Simulation summary

Q: What does HSE06+D3 give for TiP2O6F2 in P-3m1?
A: The calculated band-gap energy is 4.13 eV.

Task: estimate the LDA result for FeNi5 in P-6m2.
Answer: calculated band-gap energy 0.00 eV

Q: What does r²SCAN50 give for YInSe2 in R-3m?
A: The calculated band-gap energy is 3.08 eV.

Task: estimate the r²SCAN result for La2Rh6BC in Fm-3m.
Answer: calculated band-gap energy 0.00 eV

Q: What does HSE06 give for ZrRuZnIn in F-43m (on the lattice of ZrCoZnIn)?
A: The calculated band-gap energy is 0.00 eV.

Q: What does rev-vdW-DF2 give for KHF in C2/m?
A: The calculated band-gap energy is 5.95 eV.

Q: What does evGW@r²SCAN give for ZrSSe in Pnma?
A: The calculated band-gap energy is 1.52 eV.
Measurements on ZrSSe (alloy, P-3m1) find a band gap of 1.32 eV (optical absorption).

Q: What does HISS give for BaNiPF in P4/nmm (-1.6% biaxial strain in the (001) plane)?
A: The calculated band-gap energy is 0.00 eV.

Task: estimate the HSE06 result for CaAl2PtPb in Fmm2.
Answer: calculated band-gap energy 0.00 eV

Q: What does RS-DDH give for Te2O3F2 in P-1 (+2% biaxial strain in the (001) plane)?
A: The calculated band-gap energy is 5.53 eV.

Task: estimate the B3LYP result for CdI2-type SiS2.
Answer: calculated band-gap energy 2.81 eV

Task: estimate the r²SCANh result for InP in Cmc2_1.
Answer: calculated band-gap energy 1.60 eV
When InP (zincblende, F-43m) is measured, the band gap is 1.42 eV.

Task: estimate the r²SCAN result for CaLaAg2As2 in P-3m1.
Answer: calculated band-gap energy 0.00 eV

Q: What does HSE06 give for Y3Rh2Ag in P4/mmm (-1.5% biaxial strain in the (001) plane)?
A: The calculated band-gap energy is 0.00 eV.

Task: estimate the HSE12 result for Ir3WO8 in Immm (remark: doubtful).
Answer: calculated band-gap energy 0.38 eV

Q: What does r²SCAN give for CdHg2Zn2Se5 in R3m (+2.4% biaxial strain in the (0001) plane)?
A: The calculated band-gap energy is 0.29 eV.

Task: estimate the MS0 result for POFCl2 in P2_1/c.
Answer: calculated band-gap energy 6.04 eV

Q: What does r²SCAN+rVV10 give for Rb2ZnGeSe4 in I-42m (-3% biaxial strain in the (100) plane)?
A: The calculated band-gap energy is 1.94 eV.

Q: What does PBEsol give for foordite (SnNb2O6)?
A: The calculated band-gap energy is 1.72 eV.
Experimentally, it has a band gap of 2.4 eV.

Task: estimate the vdW-DF-cx result for SrCaLa2Pt in P4/mmm.
Answer: calculated band-gap energy 0.00 eV

Task: estimate the HISS result for MnFeZn4 in P4/mmm (-0.8% uniaxial strain along [100]).
Answer: calculated band-gap energy 0.00 eV

Task: estimate the evGW@r²SCAN result for CdSiCl6 in R-3.
Answer: calculated band-gap energy 5.27 eV

Task: estimate the PBEsol0+SOC result for Zn2SnGeN4 in I-4 (-0.5% uniaxial strain along [001]).
Answer: calculated band-gap energy 2.64 eV

Task: estimate the GLLB-SC result for MgCdO2 in R-3m (+2.4% biaxial strain in the (0001) plane, other dimensions held).
Answer: calculated band-gap energy 2.99 eV